{"formula": "tetragonal NbTi₂MoN₄", "sg": "No. 123", "case": "2 GPa", "xc": "DFT (PBEsol)", "cell parameter a [Å]": 3.021, "c-axis lattice parameter [Å]": 8.519, "crystallographic density Dx [g/cm^3]": 7.273, "nearest-neighbor distance averaged over all atoms [Å]": 2.111, "shortest Ti–neighbor distance in the first coordination shell [Å]": 2.080, "maximum first-shell Ti–neighbour separation r_max [Å]": 2.179}
{"formula": "cubic YTlNi₆O₈", "sg": "No. 200", "xc": "PBE+U", "heat of formation [eV atom⁻¹]": -1.21}
{"formula": "rhombohedral Ga₂CS", "sg": "No. 160", "case": "+1% axial strain in the [0001] direction", "xc": "PET-OMat-S (machine-learned potential)", "remark": "without LO-TO splitting", "top zone-centre optical mode [1/cm]": 583}
{"formula": "Si3As4", "sg": "P-43m", "xc": "DFT-LDA", "ν (Hill average)": 0.237, "longitudinal sound velocity vl (polycrystalline) [km s⁻¹]": 5.360, "shear sound speed (polycrystalline) [km s⁻¹]": 3.146, "Debye temperature from elastic constants [K]": 378.0}
{"formula": "defect chalcopyrite cadmium gallium telluride", "case": "+1.5% axial strain in the [001] direction", "xc": "HSE06@PBE", "calculated min. direct gap [eV]": 1.633}
{"formula": "Zr2FeB2", "sg": "P4/mbm", "case": "+3.6% shear strain between [001] and [100]", "xc": "MS2", "density of states within about 0.2 eV of the Fermi energy [states/eV per atom]": 0.192, "maximum local spin moment [μ_B]": 0.047}
{"formula": "monoclinic Li₃Ag₅O₄", "sg": "No. 12", "xc": "DFT (PBEsol)", "hole effective mass mh* harmonically averaged over directions [m_0]": 0.835, "Hill shear modulus [GPa]": 11.53, "Hill Young's modulus EH [GPa]": 32.28, "ν (Hill average)": 0.400, "longitudinal sound velocity vl (polycrystalline) [km s⁻¹]": 3.388}
{"formula": "CdMgGa4O8", "sg": "F-43m", "case": "+1% biaxial strain in the (001) plane", "xc": "GFN1-xTB (tight binding)", "volume [Å3/atom]": 11.6}
{"formula": "wurtzite beryllium telluride", "sg": "No. 186", "expt.": "BeTe (zinc blende (B3), F-43m): bulk modulus = 66.8 GPa (powder, 300 K)", "xc": "PBE+D3", "remark": "doubtful", "incompressibility [GPa]": 107}
{"formula": "orthorhombic ScPb₂TaO₆", "sg": "No. 25", "xc": "HSEsol", "calculated band gap [eV]": 3.43}
{"formula": "orthorhombic In₄Ga₄As₇Sb", "sg": "No. 38", "case": "-2.4% axial strain in the [100] direction", "xc": "DFT (PBEsol)", "volume [Å3/atom]": 25.8}
{"formula": "tetragonal Ca₄PSbO", "sg": "No. 107", "xc": "MACE-MPA-0 (machine-learned potential)", "volume [Å3/atom]": 24.5}
{"formula": "orthorhombic SrCaNb₂O₆", "sg": "No. 44", "xc": "LDA+U", "density of states within about 0.2 eV of the Fermi energy [states/eV per atom]": 0.289}
{"formula": "monoclinic HfTi₂IrSi₄", "sg": "No. 6", "case": "(001) biaxial strain, ε = +1.2%", "xc": "DFT (PBEsol)", "density of states within about 0.2 eV of the Fermi energy [states/eV per atom]": 0.497}
{"formula": "rhombohedral Si₂CGe", "sg": "No. 160", "xc": "r2SCAN+SOC", "density of states within about 0.2 eV of the Fermi energy [states/eV per atom]": 0.164}
{"formula": "rhombohedral Cd₆S₄TeSe", "sg": "No. 146", "xc": "MACE-MPA-0 (machine-learned potential)", "min. optical phonon freq. at Γ (imag. as negative) [1/cm]": 37.80}
{"formula": "HFeSe2", "sg": "Pnnm", "xc": "DFT (PBE)", "maximum first-shell Fe–neighbour separation r_max [Å]": 2.444}
{"formula": "orthorhombic WTiO₄", "sg": "No. 65", "case": "+2.4% axial strain in the [010] direction", "xc": "DFT (PBE)", "density of states within about 0.2 eV of the Fermi energy [states/eV per atom]": 0.589, "energy relative to the unstrained structure [meV/atom]": 7.084, "longitudinal stress in uniaxial tension (+) or compression (−) [GPa]": 8.271}
{"formula": "monoclinic Ge₂Si", "sg": "No. 12", "case": "8 GPa", "xc": "LAK", "volume [Å3/atom]": 20.9}
{"formula": "orthorhombic YScInN₃", "sg": "No. 44", "case": "(001) biaxial strain, ε = -0.8%", "xc": "DFT (PBEsol)", "cell parameter a [Å]": 3.278, "b lattice parameter [Å]": 4.648, "c-axis lattice parameter [Å]": 9.855, "crystallographic density Dx [g/cm^3]": 6.429, "nearest-neighbor distance averaged over all atoms [Å]": 2.275, "shortest Y–neighbor distance in the first coordination shell [Å]": 2.328}
{"formula": "NbTa2C2Si", "sg": "P-3m1", "xc": "DFT (PBEsol)", "density of states within about 0.2 eV of the Fermi energy [states/eV per atom]": 0.503}
{"formula": "orthorhombic WMo", "sg": "No. 65", "case": "+0.8% axial strain in the [001] direction", "xc": "EAM (force field)", "remark": "without LO-TO splitting", "top zone-centre optical mode [1/cm]": 262}
{"formula": "HfC", "sg": "P63mc", "xc": "DFT (r2SCAN)", "calculated min. direct gap [eV]": 1.155}
{"formula": "orthorhombic CdZnSi₄O₁₀", "sg": "No. 38", "xc": "DFT (PBEsol)", "remark": "doubtful", "hole effective mass mh* harmonically averaged over directions [m_0]": 4.974}
{"formula": "tetragonal Zr₂Ga₃Al₃", "sg": "No. 115", "xc": "PET-OMAD-S (machine-learned potential)", "volume [Å3/atom]": 16.7}
{"formula": "TiHfCN", "sg": "P4/mmm", "case": "+1% biaxial strain in the (001) plane", "xc": "PET-OMat-S (machine-learned potential)", "volume [Å3/atom]": 11.3}
{"formula": "hexagonal Y₃Cr₃Co₅Sn₄", "sg": "No. 186", "xc": "DFT (PBE)", "heat of formation [eV atom⁻¹]": -0.22}
{"formula": "cubic Na₂KCrF₆", "sg": "No. 225", "xc": "DFT (PBEsol)", "crystallographic density Dx [g/cm^3]": 2.608, "nearest-neighbor distance averaged over all atoms [Å]": 2.180, "cell parameter a [Å]": 8.615, "Cr-site bond length averaged over the 6 nearest neighbours [Å]": 1.896}
{"formula": "orthorhombic Ga₃Al₃P₄As₂", "sg": "No. 25", "xc": "SevenNet-l3i5 (machine-learned potential)", "Hill shear modulus [GPa]": 36.90, "Hill Young's modulus EH [GPa]": 95.07}
{"formula": "tetragonal Ni₂PCl", "sg": "No. 115", "xc": "WC", "min. optical phonon freq. at Γ (imag. as negative) [1/cm]": 102.4}
{"formula": "beta-manganese(II) pyrovanadate", "sg": "No. 12", "case": "+1.5% axial strain in the [100] direction", "xc": "SevenNet-0 (machine-learned potential)", "energy relative to the unstrained structure [meV/atom]": 0.320, "longitudinal stress in uniaxial tension (+) or compression (−) [GPa]": 0.526}
{"formula": "tetragonal Cr₂Au", "sg": "No. 139", "case": "cell parameters taken from Cr₂Tl", "xc": "DFT (PBEsol)", "nearest-neighbor distance averaged over all atoms [Å]": 2.533, "Au-site bond length averaged over the 14 nearest neighbours [Å]": 2.909}